| crystal | symmetry | case | theory | remark | net moment [μB/atom] | observed |
|---|---|---|---|---|---|---|
| CoNiSi2 | #25 | - | r²SCAN | - | 0.11 | - |
| SrCaMn4O8 | #71 | - | r²SCAN | - | 0.00 | - |
| Ni | I4/mmm | - | PBEsol+SOC | doubtful | 0.57 | Ni (fcc, Fm-3m): saturation moment per atom = 0.604 μB |
| CaCu5-type YCo5 | - | -0.75% [0001] uniaxial strain | GGA-PBEsol | - | 1.14 | unstrained YCo5 (CaCu5 type, P6/mmm): saturation moment per atom = 1.37 μB (1.4 K) |
| FeNi | #187 | - | revTPSS | - | 1.66 | FeNi (alloy, Fm-3m): saturation moment per atom = 1.64 μB (magnetic induction) |
| FeCoB2 | P21/m | - | GGA-PBEsol | - | 0.00 | - |
| B2 MnZn | #221 | - | RPBE | - | 0.00 | - |
| RuRhCo2 | #65 | - | GGA-PBEsol | - | 0.48 | - |
| Co2Ru2GeSi3 | Pm | - | GGA-PBE | - | 0.14 | - |
| CuFe11O17 | #8 | - | r²SCAN | - | 0.52 | - |
| Eu6Zn23Si | Fm-3m | - | PBE+U | - | 0.00 | - |
| Ba2CoMoO6 | #225 | -2% (001) biaxial strain | r²SCAN | - | 0.30 | - |
| Co2PdNi2 | #166 | 20 GPa | GGA-PBEsol | - | 1.00 | - |
| IrCo2 | #164 | - | MS2 | not the ground state | 1.37 | - |
| NiCo5Pd2 | #156 | +3% (0001) biaxial strain | r²SCAN | - | 1.30 | - |
| SrMn4O7 | #15 | - | PBE+U | - | 1.33 | - |
| EuLu2O4 | Pnma | - | PBE+U | - | 1.00 | saturation moment per atom = 1 μB (powder, in a saturating field, 1.8 K, SQUID magnetization to 5 T) |
| AuMnSb | #119 | - | AM05 | - | 0.00 | - |
| Cu2MnSn | #40 | +0.5% [100] uniaxial strain | GGA-PBEsol | not the ground state | 0.67 | unstrained Cu2MnSn (Heusler, Fm-3m): saturation moment per atom = 1.03 μB (0 K) |
| CoZnO2 | #156 | - | DFT-LDA | not the ground state | 0.65 | - |
| MnFe3Pt4 | #139 | using the MnFe3Ni4 cell parameters | GGA-PBE | - | 1.30 | - |
| CaNi5 | #191 | - | GGA-PBEsol | - | 0.37 | - |
| Mn6AuGaC2 | #123 | +1% (100) biaxial strain | r²SCAN | - | 1.87 | - |
| cubic perovskite KMnF3 | Pm-3m | spins alternating (110) planes | GGA-PBE | - | 0.00 | - |
| Rb2MnHgF6 | #225 | - | vdW-DF-cx | - | 0.49 | - |
| Ba3Co4Ge16 | #139 | - | GGA-PBE | - | 0.00 | - |
| Tl2CuVO4 | P21 | - | PBE+U | - | 0.00 | - |
| HgCo3OF6 | #36 | - | PBE+U | - | 0.00 | - |
| Co3Cu2 | #12 | -0.8% (100) biaxial strain | GGA-PBEsol | - | 0.96 | - |
| PdRuSi | #189 | -1% (0001) biaxial strain | GGA-PBEsol | - | 0.04 | - |
| Fe2PtPd | #65 | 8 GPa | GGA-PBEsol | - | 1.58 | - |
| VSnS4 | P-3m1 | - | PBE+D3(BJ) | - | 0.17 | - |